Ga(NO$_2$)(NO$_3$)$_4$ [C2, No. 5] / r2SCAN+rVV10 / volume: 12 Å³ per atom [experiment: volume 12.78 Å³/atom (173 K, diffraction)]
delafossite YCuO$_2$ [R$\bar{3}$m, No. 166] / DD-r2SCANH with spin-orbit coupling / theoretical band gap: 4.5 eV [experiment: YCuO2 (phase not stated): optical gap 3.5 eV]
LaLuO$_2$F$_2$ [P2$_1$, No. 4] / HSE06 / theoretical band gap: 6.2 eV
Cs$_3$FeO$_5$ [I4/mcm, No. 140] / r2SCAN+U / formation energy: -1.3 eV per atom